First-principles data

rock-salt strontium selenide in Fm-3m, biaxially strained by -3.6% in the (001) plane, cell otherwise fixed; HSE06; theoretical Eg (direct): 3.448 eV [lab value: unstrained SrSe (NaCl type, Fm-3m): smallest direct gap 4.47 eV (single crystal, 2 K, direct gap at X point)]
zinc telluride (ZnTe) in F-43m; PBE; theoretical Eg (direct): 1.340 eV [lab value: band gap 2.26 eV (298 K)]
Be2C in Fm-3m, +0.8% biaxial strain in the (001) plane; GW (G0W0 from PBE); theoretical Eg (direct): 5.118 eV
YScAlN3 in P3m1, -3% biaxial strain in the (0001) plane, other dimensions held; HSEsol; theoretical Eg (direct): 2.344 eV
B3 aluminum phosphide; PBE+D3; theoretical Eg (direct): 3.381 eV [lab value: smallest direct gap 3.6 eV (298 K)]
c-boron phosphide, ε_[111] = +1%, uniaxial; GW (G0W0 from PBE); theoretical Eg (direct): 4.156 eV [lab value: BP (F-43m): smallest direct gap 4.25 eV (film, photo- and electroreflectance)]
antifluorite lithium sulfide in Fm-3m; LDA; theoretical Eg (direct): 4.180 eV
B2 N1 P1 in P-4m2, ε_biax = -0.5% in the (001) plane; LDA; theoretical Eg (direct): 1.164 eV
layered LiRhO2 in R-3m, biaxially strained by -3% in the (0001) plane, cell otherwise fixed; PBE+SOC; theoretical Eg (direct): 1.525 eV
InAlO3 in R3m, +1.2% biaxial strain in the (0001) plane; r²SCAN; theoretical Eg (direct): 3.030 eV
Ge2 S1 Te1 in R3m, biaxially strained by +1% in the (0001) plane, cell otherwise fixed; PBE0@PBE; theoretical Eg (direct): 1.424 eV
cubic boron arsenide, ε_biax = +1.5% in the (001) plane; HSE06; theoretical Eg (direct): 3.894 eV [lab value: unstrained BAs (zinc blende, F-43m): smallest direct gap 4.12 eV (300 K, spectroscopic ellipsometry)]
Hg1 S2 Zn1 in P3m1; HSE06@PBE; theoretical Eg (direct): 1.453 eV
ScInN2 in R3m; LDA; theoretical Eg (direct): 1.398 eV
scandium tantalate (ScTaO4) in I-4m2; PBE; theoretical Eg (direct): 3.100 eV
lead titanate (PbTiO3) in P4mm, biaxially strained by +3% in the (001) plane, cell otherwise fixed; r2SCAN0; theoretical Eg (direct): 4.473 eV